Simulation summary

compound  space group  system  theory  remark  theoretical VBM–CBM gap [eV]  measured
AuAgI$_2$  P3m1, trigonal  -  r²SCAN+D4  -  1.0  -
Cd4SSeTe2  P3m1  +0.75% biaxial strain in the (0001) plane  DFT (PBEsol)  doubtful: the gap is so narrow that the bands may be crossed or inverted  0.1  -
tungsten(IV) oxide (WO$_2$)  P6$_3$/mmc, hexagonal  -  HSE06@PBE  -  1.9  -
RhPbAs$_2$  R3m, rhombohedral  at 4 gigapascals  DFT (r2SCAN)  -  0.0  -
ScAlN2  P4/mmm  +2% uniaxial strain along [100], other dimensions held  GW (G0W0@PBE)  -  1.7  -
NaCl-type potassium iodide  -  -  RPBE  -  4.0  band gap = 6.2 eV (B1 (NaCl-type))
Ti$_3$NbSi$_2$Ge$_2$  Pmm2, orthorhombic  +1.6% (001) biaxial strain  DFT (r2SCAN)  -  0.0  -
Bi$_2$SeTe$_2$  -  2D sheet  DFT (PBE)  -  1.1  -
AlInP$_2$  Pmc2$_1$, orthorhombic  -  HSE06@PBE  -  2.2  Al0.5In0.5P (alloy, F-43m): smallest direct gap = 2.69 eV (film, 5 K)
cupric selenide (CuSe)  F$\bar{4}$3m, cubic  -  DFT (PBEsol)  -  0.0  -
PbGe  I$\bar{4}$m2, tetragonal  -  PBE+SOC  -  0.0  -
Ge$_2$CO$_6$  C2, monoclinic  under +3% shear between [010] and [100]  DFT (PBEsol)  -  3.7  -